Computed values

* Hf3Zr2N5 (R-3m): MACE-MPA-0 (machine-learned potential) incompressibility 264 GPa
* Rb2Pd3Te4 (Fddd): MACE-MPA-0 (machine-learned potential) incompressibility 18 GPa
* Fe₂Au₃ (I4/mmm, tetragonal): EAM (force field) incompressibility 160 GPa
* erbium niobate (ErNbO₄) (Cmmm, orthorhombic): MACE-MPA-0 (machine-learned potential) incompressibility 164 GPa
* In₂GaP₃ (P3m1, trigonal): r2SCAN incompressibility 74 GPa
* ordered Hf₀.₂Zr₀.₈N (C2/m, monoclinic): SevenNet-l3i5 (machine-learned potential) incompressibility 244 GPa
* Ca₃TaO₄ (Pm-3m, cubic): PBEsol incompressibility 154 GPa
* Zn4SeTe3 (Pm): MACE-MPA-0+D3(BJ) (machine-learned potential) incompressibility 53 GPa
* zincblende tin carbide: PET-OMat-S (machine-learned potential) incompressibility 119 GPa
* Y₂GeHfO₇ (Cm, monoclinic): r2SCAN incompressibility 116 GPa
* TiC (Fm-3m), on the lattice of VC: PBE incompressibility 398 GPa; vs measured: unstrained TiC (Fm-3m): bulk modulus 254 GPa
* Ga₆Sb₅Bi (P-4m2, tetragonal): PBE incompressibility 43 GPa
* Janus SnSSe (P3m1, trigonal): PBE+D3(BJ) incompressibility 35 GPa
* fcc ruthenium: GFN1-xTB (tight binding) incompressibility 214 GPa; vs measured: Ru (P63/mmc): bulk modulus 320.8 GPa (300 K)
* Ba₂ZrRuO₆ (Fm-3m, cubic), on the lattice of Ba2TiRuO6: SevenNet-l3i5 (machine-learned potential) incompressibility 214 GPa
* InAlO3 (Imma): SevenNet-0 (machine-learned potential) incompressibility 177 GPa
* CuNi₂O₄ (Fd-3m, cubic): PBEsol incompressibility 207 GPa
* wurtzite cadmium selenide: PBEsol incompressibility 53 GPa; vs measured: bulk modulus 55 GPa
* Ti₄W₃IrSi₈ (Pm, monoclinic): PET-MAD-S 1.6 (machine-learned potential) (remark: doubtful: it relaxed to a cell whose proportions differ from the given one's by over 8%) incompressibility 175 GPa
* 3C-aluminum nitride: r2SCAN incompressibility 211 GPa; vs measured: AlN (wurtzite, P63mc): bulk modulus 207.9 GPa
* GaBP₂ (R3m, rhombohedral): PBE incompressibility 103 GPa
* MnZnSb₂O₇ (C2, monoclinic): SevenNet-0 (machine-learned potential) (remark: doubtful: the cell is unstable against strain in DFT) incompressibility 68 GPa
* ScRe₆Ge₆ (P6/mmm, hexagonal): MACE-MPA-0 (machine-learned potential) incompressibility 210 GPa
* CuGaO2 (P3m1): SevenNet-l3i5 (machine-learned potential) incompressibility 114 GPa; vs measured: CuGaO2 (delafossite, R-3m): bulk modulus 202 GPa (powder)
* Sn₃CGe₂ (I-4m2, tetragonal): PET-OMAD-S (machine-learned potential) incompressibility 68 GPa
* GaAl₂As₂P (P3m1, trigonal): PET-OMAD-S (machine-learned potential) incompressibility 71 GPa
* ScGaO3 (R32): MACE-MPA-0 (machine-learned potential) incompressibility 178 GPa
* Ga₆PAs₄Sb (R3, rhombohedral): PET-OMAD-S (machine-learned potential) incompressibility 62 GPa
* KMgBi (P4/nmm, tetragonal): LDA incompressibility 26 GPa
* ordered IrGe₀.₁₂₅Si₀.₈₇₅ (R3, rhombohedral): MACE-MPA-0 (machine-learned potential) incompressibility 277 GPa
* Fe₇Co (C2/m, monoclinic): MACE-MPA-0 (machine-learned potential) incompressibility 214 GPa
* Ni₂CuIn₃ (Cmmm, orthorhombic): PET-OMat-S (machine-learned potential) incompressibility 92 GPa